Calculated properties

tantalum iron antimonide (Ta6FeSb2) in P-62m, hexagonal | r2SCAN meta-GGA | mean atomic volume: 18 Å3/atom
iron aluminum boride (FeAl2B2) in P4/mbm, tetragonal | HSE06 hybrid DFT (remark: doubtful) | mean atomic volume: 10 Å3/atom
SrS in Pm-3m, at 1.5 GPa | AFQMC | mean atomic volume: 23 Å3/atom [expt.: SrS (Fm-3m) at ambient pressure: volume 27.27 Å³/atom (diffraction)]
Ag2 Ca2 F2 S1 Te1 in P4mm, tetragonal | r2SCAN+rVV10 | electron effective mass: 0.33 mₑ
intermetallic Mn8Ru3Pd in P4/mmm, tetragonal | DFT (PBEsol) (remark: doubtful) | elastic stiffness constant C13: 150.7 GPa | elastic stiffness constant C33: 256.8 GPa | elastic stiffness constant C44: 136.5 GPa | largest atomic spin magnetic moment: 3.243 Bohr magnetons | Poisson's ratio (Voigt–Reuss–Hill average): 0.320
La4AlGa3O12 in P-1 | r2SCAN meta-GGA | ΔH_f: -3.1 eV atom⁻¹
vanadium molybdenum tungsten sulfide (V2MoWS8) in Pmm2, orthorhombic | r2SCAN-L | density of states within about 0.4 eV of the Fermi energy: 0.500 states/eV per atom
YNi2B2 in Fddd, +2% uniaxial strain along [001], other dimensions held | HSE06 hybrid DFT | computed VBM–CBM gap: 0.0 eV
Pb3 Se1 Te2 in P-3m1, trigonal | r2SCAN meta-GGA | lattice parameter a: 4.537 Å | c lattice constant: 11.10 Å | mass density: 8.017 g/cm³ | mean nearest-neighbor separation: 3.185 Å
strontium oxide (SrO2) in I4/mmm, tetragonal, ε = +2% along [100], all other strain components zero | DFT-LDA | ΔE vs. the undeformed cell: 3.187 meV/atom | uniaxial stress (tension positive): 3.784 GPa
intermetallic NaNi2Ga in P63/mmc, hexagonal | SevenNet-l3i5 (machine-learned potential) | mean atomic volume: 19 Å3/atom
GdFeO3-type LaTiO3, uniaxial [001] strain of -0.8% | r2SCAN meta-GGA | mean atomic volume: 12 Å3/atom [expt.: unstrained LaTiO3 (Pnma): volume 12.52 Å³/atom (diffraction)]
chromium vanadium zinc nitride (CrV2ZnN) in P4/mmm, tetragonal, cell parameters taken from CrFe2ZnN | DFT (PBEsol) | K_0: 342 GPa
intermetallic Ni3Cu in Pmmn, orthorhombic | r2SCAN meta-GGA | total magnetic moment per atom: 0.5 Bohr magnetons per atom
intermetallic Au2InGa2 in P63/mmc, hexagonal, uniaxial [0001] strain of +3% | rev-vdW-DF2 | density of states within about 0.2 eV of the Fermi energy: 0.342 states/eV per atom | uniaxial stress (tension positive): 3.193 GPa
Pt3In in I4/mmm | PET-OMat-S (machine-learned potential) | modulus of rigidity (Hill average): 45.05 GPa | Young's modulus E in the Hill approximation: 125.0 GPa | elastic stiffness constant C11: 236.5 GPa | elastic stiffness constant C12: 150.7 GPa | elastic stiffness constant C13: 167.1 GPa | elastic stiffness constant C33: 230.6 GPa
Pb6CdTe7 in I4/mmm | r2SCAN+rVV10 (remark: doubtful: it includes the strain energy of another functional's geometry) | ΔH_f: -0.5 eV atom⁻¹
Li1 O3 Sb1 in R-3c, rhombohedral | PET-OMat-S (machine-learned potential) | mean atomic volume: 11 Å3/atom [expt.: Li1 O3 Sb1 (Pnna): volume 10.78 Å³/atom (diffraction)]
monoclinic Ba2BiTaO6, biaxially strained by +3% in the (010) plane, cell otherwise fixed | HSE06 hybrid DFT (remark: doubtful) | reciprocal of the direction-averaged inverse hole effective mass: 0.409 mₑ
Cs2 O4 Te1 in I4/mmm, tetragonal | SevenNet-0 (machine-learned potential) (remark: doubtful: it relaxed to a cell whose proportions differ from the given one's by over 8%) | K_0: 24 GPa
IrIn2 in Fddd, +3% biaxial strain in the (001) plane, other dimensions held | r2SCAN meta-GGA | density of states within about 0.4 eV of the Fermi energy: 0.538 states/eV per atom | ΔE vs. the undeformed cell: 28.94 meV/atom | average in-plane normal stress (+ tensile, − compressive): 7.135 GPa
indium sulfide (InS) in Pnnm, orthorhombic | DFT (PBEsol) (remark: doubtful: it relaxed to a cell whose proportions differ from the given one's by over 8%) | mean atomic volume: 23 Å3/atom [expt.: volume 23.29 Å³/atom (diffraction)]
MgNa2SnS4 in P-42m | DFT (PBEsol) | electron effective mass: 0.30 mₑ
AgInSb in R3m | r2SCAN meta-GGA | ΔH_f: 0.2 eV atom⁻¹
cadmium mercury zinc telluride (Cd3Hg2ZnTe6) in Cm, monoclinic, +3% (001) biaxial strain | PET-MAD-S 1.6 (machine-learned potential) | ΔE vs. the undeformed cell: 12.43 meV/atom | average in-plane normal stress (+ tensile, − compressive): 1.925 GPa
Mg3Y2O6 in R3m | rMS-RPBEl | computed VBM–CBM gap: 2.6 eV
intermetallic CaPt4In2Sn in R-3m, rhombohedral | BLYP (remark: doubtful: it includes the strain energy of another functional's geometry) | ΔH_f: -0.4 eV atom⁻¹
intermetallic Ta2VFe3 in R-3m, rhombohedral | vdW-DF2 | ΔH_f: -0.2 eV atom⁻¹
intermetallic LuPt2Al2 in P4/nmm, tetragonal, uniaxial [110] strain of +2% | DFT (PBEsol) | density of states within about 0.2 eV of the Fermi energy: 0.480 states/eV per atom | ΔE vs. the undeformed cell: 3.147 meV/atom | uniaxial stress (tension positive): 2.484 GPa
rock-salt ScN, -0.75% (110) biaxial strain | r2SCAN meta-GGA | mean atomic volume: 11 Å3/atom [expt.: unstrained ScN (Fm-3m): volume 10.94 Å³/atom (diffraction)]
Ni1 Pr1 Rh1 Sb1 Sn1 in P4/nmm, tetragonal | WC | total magnetic moment per atom: 0.4 Bohr magnetons per atom
indium gallium aluminum antimonide (InGaAlSb3) in P3m1, trigonal | r2SCAN meta-GGA | mean atomic volume: 31 Å3/atom